titanium dioxide (P4$_2$/nmc), lattice fixed to that of HfO$_2$ | BLYP | softest optical mode frequency at q = 0 (negative if unstable) -177.2 cm-1
Hf1 Nb1 Si4 Ti2 (Pmmm), -1.2% isotropic strain within the (001) plane | MACE-MPA-0 (machine-learned potential) | average volume per atom 15.5 Å3/atom
YAlO3 (I4/mcm) | PBEsol | calculated energy gap 3.62 eV
RuIrCuPt (P4mm) | SevenNet-l3i5 (machine-learned potential) | average volume per atom 14.2 Å3/atom
Pb3 S1 Sn3 Te5 (Pmmm) | PET-OMAD-S (machine-learned potential) | softest optical mode frequency at q = 0 (negative if unstable) -67.69 cm-1
Dy1 Fe4 Lu1 (F$\bar{4}$3m) | MACE-MPA-0 (machine-learned potential) | formation enthalpy -0.13 eV per atom
ideal β-cristobalite germanium dioxide (Fd$\bar{3}$m) | HSEsol | calculated energy gap 4.89 eV [measured: GeO2 (amorphous): optical gap = 5.6 eV (absorption edge, fused glass)]
Ti3Co3Ge2Si (P-6) | PBEsol | lattice parameter along the a axis 6.040 Å | c-axis length 3.729 Å | density ρ 6.959 g/cm³ | avg. NN distance r$_{NN}$ 2.400 Å
tungsten dichloride dioxide (Pmc2$_1$), -3% uniaxial deformation along [100], cell otherwise fixed | PBEsol | calculated direct gap E$_g$,dir 1.904 eV [measured: unstrained WO2Cl2 (Cc): band gap = 2.8 eV (UV-vis diffuse reflectance)]
Fe2 Ni1 Pt1 (Cmmm) | LDA | magnetic moment 1.58 Bohr magnetons per atom
AlBNAs (P-6m2), -0.5% biaxial strain in the (0001) plane | PBE+D3(BJ) | electron band mass 0.24 mₑ
K3 Nb2 O9 Ta1 (Amm2), +3% isotropic strain within the (100) plane | r2SCAN | lattice parameter along the a axis 3.919 Å | b lattice parameter 17.58 Å | c-axis length 5.877 Å | density ρ 5.150 g/cm³ | avg. NN distance r$_{NN}$ 2.065 Å | shortest bond length from K to its first coordination sphere 2.735 Å
sulfur (C2/m) | PBE | density ρ 2.672 g/cm³ | b lattice parameter 3.566 Å [measured: S (octahedral (orthorhombic), Fddd): density = 2.07 g/cm³ (273 K)]
TiGeO4 (Cmmm), -2% biaxial strain in the (100) plane | PBE | average volume per atom 9.9 Å3/atom
Cr3 F6 O4 Pb1 (Fm$\bar{3}$m) | PBE+U | formation enthalpy -2.16 eV per atom
Ge2N2O (Cmc21) | MS2 | calculated energy gap 3.14 eV
Bi2 In1 O6 Sc1 (R3), strained +4.5% in shear between [0001] and [11$\bar{2}$0] | LDA (remark: doubtful) | electron band mass 0.78 mₑ
ordered Ga$_{0.5}$Al$_{0.5}$P (R3m) | PBE (remark: without LO-TO splitting) | top zone-centre optical mode 426 cm-1
Zn2In2O5 (P63/mmc), +3% biaxial strain in the (0001) plane | PBEsol | ε$_⊥$ (normal to the (0001) plane) -2.594 %
Cl6 Rb2 W1 Zr1 (P$\bar{3}$m1) | MACE-MPA-0 (machine-learned potential) (remark: doubtful: it relaxed to a cell whose proportions differ from the given one's by over 8%) | B$_0$ 27 GPa
Ga3 P2 Sb1 (P3m1) | PBEsol+SOC (remark: doubtful) | density of states within about 0.2 eV of the Fermi energy 0.026 states/eV per atom
F1 N1 Nb1 (Cmmm) | PBEsol | formation enthalpy -1.51 eV per atom
Bi1 Na1 O2 (C2/c), -0.75% strain applied along the [001] axis | MACE-MPA-0 (machine-learned potential) | strain energy E$_s$ 0.305 meV atom⁻¹ | uniaxial stress (+ tensile, − compressive) -0.825 GPa
zinc-blende ZnO | PBEsol | B$_0$ 145 GPa [measured: ZnO (4-coordinated): bulk modulus = 142.6 GPa]